Calculations on Sc2Ti2N3 (C2/m, No. 12) with isotropic Eliashberg theory in r2SCAN yield a superconducting T_c within the isotropic approximation to Eliashberg theory of 0.2 K. Calculations on CsTlPb (Cm, No. 8) with GGA-PBEsol yield an atomic volume of 43 A^3/atom. Calculations on Mg2Si2As3P (C2, No. 5) with r2SCAN+rVV10 yield a bulk modulus of 70 GPa. With r²SCAN, we obtain for CaNi4Sb2 (I4/mcm, No. 140) a magnetic moment of 0.0 μ_B/atom. With PBE0, we obtain for BaDy2O4 (Pnma, No. 62) an ε_s of 18. With r2SCAN, harmonic, we obtain for Ag2CdO4 (I4_1/amd, No. 141) a highest phonon frequency calculated with r2SCAN of 634 cm^-1, a lowest wavenumber of the cell-doubling phonons calculated with r2SCAN (negative if imaginary) of 21 cm^-1, a ratio of upper to lower edge energy of the lowest-energy phonon gap with the r2SCAN meta-GGA (taken as 1 if gapless) of 1.15, a 1D u_rms(Ag) at 0 K (r2SCAN) of 0.0373 Å, an average vibrational frequency of Ag (r2SCAN) of 194 cm^-1 and a mean force constant of Ag (r2SCAN) of 386 N/m. With r²SCAN, we obtain for Y3AsSe2 (Immm, No. 71) a theoretical density of 5.71 g/cc, an energy above the lowest-energy combination of other phases of -1 meV/atom, an atomization energy per atom of 5.38 eV per atom and a D(E_F) of 0.39 per eV per atom. With r²SCAN, we obtain for Pa3B2C4 (Immm, No. 71) a theoretical density of 10.94 g/cc, an energy above the lowest-energy combination of other phases of -29 meV/atom, an atomization energy per atom of 7.48 eV per atom and a D(E_F) of 0.41 per eV per atom. Calculations on K2MgGeTe4 (I-42m, No. 121) with HSE06, with r2SCAN's spin-orbit correction yield a calculated photodiode band gap of 1.36 eV. With r²SCAN, we obtain for Cu2Ga2Se3S (C2, No. 5) a theoretical density of 5.30 g/cc, an energy above the lowest-energy combination of other phases of 4 meV/atom and an atomization energy per atom of 3.61 eV per atom. With r²SCAN, we obtain for ordered Sn0.75Si0.25O2 (P3_221, No. 154) an atomic volume of 16 A^3/atom. Calculations on SbAs3Te6 (Cm, No. 8) with HSEsol yield a calculated band-gap energy of 0.6 eV. With r²SCAN, we obtain for Na6GaNb3Si6O24 (P1, No. 1) a formation enthalpy of -2.7 eV per atom. Calculations on HfSi2O6 (P4_2/mnm, No. 136) with DD-r2SCANH with spin-orbit coupling yield an E_g^dir − E_g (DD-r2SCANH) of 0.00 eV. Calculations on pyrochlore neodymium tin oxide with r2SCANh yield a formation enthalpy of -2.8 eV per atom. In experiments on Nd2Sn2O7 (Fd-3m), the formation enthalpy is -3061 kJ/mol (drop solution calorimetry with the oxides' enthalpies). Calculations on Ag2CdSiSe2S2 (C2, No. 5) with DD-r2SCANH with spin-orbit coupling yield a calculated band-gap energy of 2.0 eV.